Computed values

Q: What does HSEsol give for Hf2Zr2As (P-3m1)?
A: The calculated band gap is 0.0 eV.

Q: What does DD-RSH-CAM give for strontium aluminate (SrAl2O4) (C2)?
A: The calculated direct band gap is 8.433 eV.
Experimentally, SrAl2O4 (P21) has an optical gap of 6.5 eV (onset of fundamental absorption in VUV spectra).

Task: estimate the DFT-PBEsol result for Al1 In1 Ni2 Pt2 Ti2 (P-4m2).
Answer: volume per atom 14 Å^3/atom

Q: What does r²SCAN-L give for antiperovskite Ti3AlC?
A: The calculated band gap is 0.0 eV.

Task: estimate the optPBE-vdW result for Al1 Cu1 Hf1 (P4/nmm).
Answer: volume per atom 17 Å^3/atom

Q: What does DFT-PBEsol give for cubic sodium antimonide (+0.5% uniaxial strain along [001])?
A: The lowest q = 0 optical phonon frequency ν_opt (minus sign if imaginary) is 85.50 cm^-1.

Q: What does DFT (LDA) give for Cs2SnCl2I2 (I4/mmm) (+0.8% biaxial strain in the (100) plane)?
A: The lowest q = 0 optical phonon frequency ν_opt (minus sign if imaginary) is 26.25 cm^-1.

Q: What does DFT-PBEsol give for Zr4AuSnC2 (P-6m2)?
A: The lowest q = 0 optical phonon frequency ν_opt (minus sign if imaginary) is 56.38 cm^-1, the 300 K lattice-scattering resistivity in the basal plane is 32.89 μΩ cm, the c-axis resistivity due to electron-phonon scattering at room temperature is 103.1 μΩ cm, the total EPC strength λ is 0.613 and the electronic mean free path ℓ at room temperature is 3.967 nm.

Task: estimate the DFT-HSE06 result for Cd1 Hg1 Se1 Te3 Zn2 (Cm) (+1% biaxial strain in the (001) plane).
Answer: lattice constant a 8.911 Å, unit-cell edge length b 8.878 Å, c-axis lattice parameter 6.215 Å, theoretical density 6.116 g/cm3, mean nearest-neighbour distance 2.632 Å and minimum first-shell distance around Te 2.673 Å

Q: What does r²SCAN-L give for Al2 Co3 In1 (P4/mmm)?
A: The formation enthalpy is -0.3 eV/atom.

Task: estimate the DFT-r2SCAN result for Ca3 S2 Te1 (P-3m1) (-0.75% biaxial strain in the (0001) plane).
Answer: volume per atom 26 Å^3/atom

Q: What does DFT-PBEsol give for Li2 S2 Se2 Si1 Zn1 (C2)?
A: The conduction-band effective mass is 0.23 m_0.

Task: estimate the DFT-PBEsol result for Ba2 La1 O6 Ta1 (R-3) (+1.6% uniaxial strain along [1-100]) (remark: doubtful: a reported test of magnetic order or of stability may not show what is said of it).
Answer: elastic strain energy 0.080 meV per atom

Q: What does PET-OMat-S (machine-learned potential) give for IrPt3Rh4 (R-3m) (at 4.5 GPa)?
A: The volume per atom is 14 Å^3/atom.

Q: What does HSE12s give for rutile-type chromium dioxide (remark: not the ground state)?
A: The maximum local spin moment is 1.782 μ_B.

Q: What does PBEsol+DMFT give for Ni1 Pt1 (R-3m) (on the lattice of CuNi)?
A: The largest paramagnetic-state d-shell local moment at long times is 0.288 μ_B, the largest instantaneous d-shell magnetic moment is 1.014 μ_B and the QP mass enhancement is 1.719.

Q: What does DFT-PBEsol give for Ba3Sc4O9 (R-3) (remark: doubtful)?
A: The conduction-band effective mass is 0.83 m_0.

Q: What does DFT-PBEsol give for Ag1 Mg1 Y2 (P4mm)?
A: The K0 is 52 GPa.

Task: estimate the DFT-PBEsol result for Ag1 Cu1 In2 Te4 (I-4) (at 4 GPa).
Answer: lowest q = 0 optical phonon frequency ν_opt (minus sign if imaginary) 26.93 cm^-1

Q: What does MACE-MPA-0 (machine-learned potential) give for Mn1 Ni10 Sn1 (C2/m)?
A: The formation enthalpy is -0.1 eV/atom.

Q: What does DFT-PBEsol give for Ag2 Cu1 Sn1 (I4/mmm)?
A: The average DOS within approximately ±0.2 eV of the Fermi level is 0.279 states/eV per atom, the G_VRH is 18.79 GPa, the polycrystalline Young's modulus (Hill) is 53.23 GPa, the elastic constant C11 is 121.0 GPa, the elastic constant C12 is 113.6 GPa and the elastic constant C13 is 89.23 GPa.

Task: estimate the DFT-HSE06 result for At1 Na1 O3 (R3c) (remark: doubtful: two programs disagree under PBEsol).
Answer: calculated band gap 2.8 eV

Task: estimate the LAK result for Cu1 Ge1 Hf4 N2 (P-6m2).
Answer: average DOS within approximately ±0.2 eV of the Fermi level 0.292 states/eV per atom

Q: What does DFT-PBEsol give for CaHfSe3 (P-1) (remark: doubtful: differences from other cells or methods may come from unequal k-meshes, smearings or other settings)?
A: The lowest q = 0 optical phonon frequency ν_opt (minus sign if imaginary) is -37.37 cm^-1.